Calculated properties

Compound  Space group  System  Functional  Remark  Result  lab value
CuMnSbO6  C2/m  -  DFT (r2SCAN)  -  net magnetization 0.0 Bohr magnetons per atom  -
manganese chromium chloride Mn2CrCl6  No. 12  -  r²SCAN+U  the magnetic order is undecided  maximum local magnetic moment 4.46 Bohr magnetons; μ_0M_s 0.00 T; ferromagnetic stabilization energy relative to the lowest competing magnetic order -1 meV per magnetic atom  -
TaHf2B4N  No. 194  -  DFT (r2SCAN)  -  mass density 12.34 g/cm3; decomposition energy (negative if stable) 41 meV/atom; cohesive energy 7.43 eV atom⁻¹; D(EF) 0.11 per eV per atom  -
sodium barium bismuth oxide Na3BaBiO5  No. 12  -  r²SCAN+rVV10  -  enthalpy of formation -1.8 eV atom⁻¹  -
sodium manganese fluoride NaMn2F6  No. 43  -  r²SCAN+U  -  maximum local magnetic moment 4.14 Bohr magnetons; μ_0M_s 0.79 T; ferromagnetic stabilization energy relative to the lowest competing magnetic order 2 meV per magnetic atom  -
calcium rhodium nitride Ca2RhN2  No. 139  -  DFT (r2SCAN)  -  maximum local magnetic moment 0.44 Bohr magnetons; μ_0M_s 0.00 T; absolute DOS spin polarization at EF 0.0 %; ferromagnetic stabilization energy relative to the lowest competing magnetic order -23 meV per magnetic atom  -
vanadium(III) oxyfluoride  No. 14  -  DFT-PBE  -  net magnetization 0.7 Bohr magnetons per atom  -
BaCdN12  No. 121  -  DFT (r2SCAN)  -  average volume per atom 24 Å³ per atom  -
orthorhombic perovskite scandium chromite  -  -  r²SCAN+U  -  weak ferromagnetic magnetization μ_0M 22.2 mT  -
Cs2PtBi2 intermetallic  No. 65  no spin  r²SCAN+rVV10  -  average volume per atom 39 Å³ per atom  -
3R-Ta2CS2  R-3m  -  r²SCAN+rVV10  -  monolayer ionization potential 5.58 eV; work function difference ΔΦ between the two faces of a free-standing layer 0.00 eV; calculated bulk-to-monolayer band-gap widening 0.00 eV; total magnetic moment per area of an isolated single layer 0 μB per nm²; exfoliation energy (E_exf) 24.6 meV/Å^2  -
potassium fluoride  No. 225  -  a fit to the RPA's screening (on r²SCAN's bands)  -  range-separation parameter 1.46 Å⁻¹  -
calcium ruthenium phosphide CaRu2P2  No. 139  -  DFT (r2SCAN)  -  shear modulus 81.8 GPa; Young's modulus 194 GPa  -
AlSiCN  No. 156  -  evGW0 from PBE  -  minimum direct band gap (evGW0) 5.29 eV  -
magnesium aluminum vanadium nitride MgAlV3N5  No. 156  -  DFT (r2SCAN)  -  mass density 5.28 g/cm3; decomposition energy (negative if stable) 83 meV/atom; cohesive energy 5.59 eV atom⁻¹; D(EF) 0.34 per eV per atom  -
Nd2SnO2  I4/mmm  -  DFT (r2SCAN)  -  mass density 6.44 g/cm3; D(EF) 0.335 per eV per atom  -
MgHf3ReRh3  R3m  -  DFT-PBE  -  enthalpy of formation -0.7 eV atom⁻¹  -
Ca2MnOsO6  P21/c  -  DFT (r2SCAN)  -  mass density 6.26 g/cm3; decomposition energy (negative if stable) 4 meV/atom; cohesive energy 5.59 eV atom⁻¹; D(EF) 0.13 per eV per atom  -
GeAs2O5  No. 82  -  DFT-PBE  -  enthalpy of formation -1.3 eV atom⁻¹  -
Sr3BaSbI5  No. 10  -  r²SCAN+rVV10  -  weight loss as iodine in the first decomposition step 21.9 %  -
MoMnOsGa  I-4m2  -  DFT (r2SCAN)  -  mass density 11.88 g/cm3; cohesive energy 5.00 eV atom⁻¹; D(EF) 0.64 per eV per atom  -
BeCl2  I-43m  -  r²SCAN0  -  average volume per atom 53 Å³ per atom  BeCl2 (Ibam): volume = 22.58 Å³/atom (diffraction)
EuHfN2  R-3m  -  DFT (r2SCAN)  -  compression modulus 183 GPa  -
Bi2Ge2O7  No. 2  -  DFT (r2SCAN)  -  net magnetization 0.0 Bohr magnetons per atom  -
copper nickel tin sulfide  No. 82  -  DFT (r2SCAN)  -  average volume per atom 19 Å³ per atom  -
Pb2PtI6  P21/c  -  r²SCAN+rVV10  -  mass density 6.51 g/cm3; cohesive energy 2.85 eV atom⁻¹  -
Li8Fe3N6  Ibam  -  DFT (r2SCAN)  -  average volume per atom 9 Å³ per atom  -
K2HgSn intermetallic  No. 63  -  DFT-PBE  -  mass density 4.23 g/cm3; decomposition energy (negative if stable) 10 meV/atom; cohesive energy 1.54 eV atom⁻¹  -
barium osmium oxide BaOs2O6  No. 98  -  DFT (r2SCAN)  -  average volume per atom 14 Å³ per atom  -
CaZn2 intermetallic  No. 141  -  DFT (r2SCAN)  -  enthalpy of formation -0.3 eV atom⁻¹  CaZn2 (Imma): formation enthalpy = -22.5 kcal/mol, or -0.325 eV/atom (298 K)
rhodium platinum boride Rh2Pt6B  No. 225  -  DFT-PBE  -  average volume per atom 15 Å³ per atom  -
cesium cobalt oxide Cs2Co2O5  No. 36  -  r²SCAN+U  -  mass density 4.10 g/cm3; decomposition energy (negative if stable) 103 meV/atom  -